DFT results

With HSE06 hybrid DFT, we obtain for cubic perovskite BaMoO3 (uniaxially strained by +1% along [001]) a calculated band gap of 0.00 eV.
Calculations on NbRh2Zn in #69 with PBEsol+DMFT yield a largest lasting moment of a d shell in the paramagnet of 0.039 μB, a largest instantaneous moment of a d shell of 1.702 μB and a mass enhancement of the quasiparticles of 1.108.
With r2SCAN meta-GGA, we obtain for MnZn2CoSe4 in P-42m (-0.75% uniaxial strain along [001]) a volume of 23.1 Å³ per atom.
With r2SCAN meta-GGA, we obtain for Sc4TiVNi6 in #12 (lattice fixed to that of Sc4TiVPd6) a lowest optical phonon at the zone centre (negative if imaginary) of -83.06 cm⁻¹.
With DFT (PBEsol), we obtain for In4CN2O in #121 a volume of 15.8 Å³ per atom.
Calculations on Cd3HgS3Te in Cm with DFT-LDA yield a volume of 25.6 Å³ per atom.
Calculations on Ta5NbN6 in #189 with HSE06 hybrid DFT yield an energy of formation of -1.21 eV per atom.
With r2SCAN+D4, we obtain for sodalite-type Mg4P6N12S a volume of 12.3 Å³ per atom. Experiment gives it a volume of 12.37 Å³/atom (diffraction).